Simulation summary

With MACE-MPA-0 (machine-learned potential), we obtain for orthorhombic V$_3$B$_4$ in Immm (+1.6% biaxial strain in the (001) plane, other dimensions held) a strain energy of 11.36 meV/atom and a half-trace of the in-plane stress tensor (compression negative) of 12.54 GPa.

With DFT-PBEsol, we obtain for orthorhombic Mn$_2$FePtNi$_4$ in Pmm2 a volume of 11 Å³ per atom.

Calculations on Cu2BiSbS4 in P21/m (+2.4% uniaxial strain along [010]) with PBE0 yield a computed minimum direct band gap of 2.159 eV.

Calculations on Ga2AlP3 in Cc (+0.75% uniaxial strain along [001]) with HSE06@PBE yield a computed minimum direct band gap of 2.714 eV.

Calculations on γ-nickel with DFT-r2SCAN yield a bulk modulus K of 217 GPa. Experiment gives it a bulk modulus of 176 GPa (fcc, polycrystal).

Calculations on Ga3Al4P2As5 in Cm with DFT-PBEsol yield a lattice parameter along the a axis of 17.29 angstrom, a b-axis lattice constant of 3.968 angstrom, a c of 9.714 angstrom, a calculated density of 4.051 g/cm³, a mean nearest-neighbour distance of 2.411 angstrom and a cell angle beta (conventional cell) of 112.0 deg.

With HSE06@PBE, we obtain for orthorhombic Ga$_2$AlN$_3$ in Cmc2$_1$ a computed bandgap of 4.0 eV. In experiments on Ga2AlN3 (alloy, P63mc), the band gap is 4.09 eV (film, photoluminescence peak).

With DFT (LDA), we obtain for a freestanding sheet of tungsten telluride a computed minimum direct band gap of 1.243 eV.

Calculations on monoclinic Zn$_2$GeSiN$_4$ in Pc with SevenNet-0 (machine-learned potential) yield a lowest zone-center optical phonon frequency (negative if imaginary) of 129.5 cm⁻¹.

Calculations on tetragonal K$_2$MnSe$_2$O$_7$ in P$\bar{4}$2$_1$m with PBE+U yield a lattice parameter along the a axis of 8.979 angstrom and a c of 5.587 angstrom.

With DFT-PBE, we obtain for hexagonal AgCuAl$_2$ in P$\bar{6}$m2 an E$_{form}$ of -0.1 eV/atom.

Calculations on monoclinic NaV$_6$CuO$_{12}$ in P2 with PBE+U yield an E$_{form}$ of -2.3 eV/atom.

With RPBE, we obtain for antifluorite disodium sulfide (+1.6% biaxial strain in the (001) plane, other dimensions held) a strain energy of 2.424 meV/atom and a half-trace of the in-plane stress tensor (compression negative) of 0.944 GPa.

Calculations on cubic In$_4$AsN$_3$ in P$\bar{4}$3m with GFN1-xTB (tight binding) yield a volume of 19 Å³ per atom.

With DFT-PBEsol, we obtain for orthorhombic Ti$_2$SiGe in Pmmm (-1% uniaxial strain along [001]) a longest Ge bond length in the first coordination shell of 2.867 angstrom and an avg. transverse strain ε$_T$ of 0.296 %.

With SevenNet-0+D3(BJ) (machine-learned potential), we obtain for rhombohedral Cd$_2$Zn$_2$S$_3$Se in R3m (remark: without LO-TO splitting) a highest optical phonon frequency at Γ of 305 cm⁻¹.

With DFT-PBE, we obtain for tetragonal LaYTi$_2$O$_6$ in P4/mmm a calculated density of 5.782 g/cm³, a mean nearest-neighbour distance of 2.120 angstrom, a lattice parameter along the a axis of 5.550 angstrom, a c of 3.912 angstrom and a ⟨d⟩ from the Ti site to its 6 NNs of 1.960 angstrom.

Calculations on IrCo2Cu2Al10 in P4mm (+1% biaxial strain in the (001) plane) with rSCAN yield a computed bandgap of 0.0 eV.

With PET-OMAD-S (machine-learned potential), we obtain for rhombohedral Al$_5$PAs$_4$ in R3m (+2% biaxial strain in the (0001) plane) a volume of 23 Å³ per atom.

With PET-OMat-S (machine-learned potential), we obtain for tetragonal ScNbGe$_2$Te$_2$ in P4mm a Hill-averaged shear modulus G$_H$ of 51.31 GPa, a VRH-averaged elastic modulus E of 126.4 GPa, a stiffness matrix element C11 of 135.2 GPa, a stiffness matrix element C12 of 59.95 GPa, a stiffness matrix element C13 of 54.28 GPa and a stiffness matrix element C33 of 105.7 GPa.

Calculations on orthorhombic CoAg in Amm2 with DFT-PBE yield a mean density of states in a window of roughly ±0.4 eV centred on E$_F$ of 1.057 states/eV per atom, a spin polarization near the Fermi level of -70.43 % and a maximum local spin moment of 1.792 μB.

With PBE+D3, we obtain for MgAg2In in Fm-3m (-3% uniaxial strain along [111]) a volume of 19 Å³ per atom.

Calculations on cubic elemental silver in Fm$\bar{3}$m with revPBE yield a volume of 19 Å³ per atom. Measurements on Ag (Fm-3m) find a volume of 17.06 Å³/atom (diffraction).

With DFT-PBEsol, we obtain for W2Ti2Si3Ge in Pmm2 a mean density of states in a window of roughly ±0.2 eV centred on E$_F$ of 0.408 states/eV per atom.

With revPBE, we obtain for hexagonal LuAuGe in P6$_3$mc (-0.75% uniaxial strain along [11-20]) a computed bandgap of 0.0 eV.

Calculations on orthorhombic AgCuCoSn in Pmm2 (+1.5% shear strain between [010] and [100]) with DFT-PBE yield a mean density of states in a window of roughly ±0.2 eV centred on E$_F$ of 0.459 states/eV per atom.

Calculations on NaCl-type potassium bromide with PBE+D3 yield a m$_h$* (harmonic average over directions) of 1.401 m_0.

Calculations on cubic Y$_3$TlZnP$_4$ in P$\bar{4}$3m with PET-OMAD-S (machine-learned potential) yield a volume of 29 Å³ per atom.

Calculations on calcite-type ferric borate with AM05 (remark: not the ground state) yield a net spin moment of 0.9 Bohr magnetons per atom.

Calculations on cubic lanthanum manganite in Pm$\bar{3}$m (at 2 GPa) with LDA+U yield a mean density of states in a window of roughly ±0.2 eV centred on E$_F$ of 0.098 states/eV per atom, a spin polarization near the Fermi level of 100 % and a maximum local spin moment of 3.792 μB. When LaMnO3 (perovskite, Pnma) at ambient pressure is measured, the ordered moment is 3.9 μB (for Mn).

Calculations on MoN in P-62m with DFT-PBE yield a volume of 11 Å³ per atom. In experiments on MoN (P63mc), the volume is 10.01 Å³/atom (diffraction).

Calculations on orthorhombic Fe$_4$CoPdNi$_2$ in Amm2 (+4.5% biaxial strain in the (001) plane) with DFT-PBEsol yield a lattice parameter along the a axis of 4.322 angstrom, a b-axis lattice constant of 5.297 angstrom, a c of 8.444 angstrom, a calculated density of 8.695 g/cm³, a mean nearest-neighbour distance of 2.465 angstrom and a shortest Fe–X distance (X in the first shell) of 2.459 angstrom.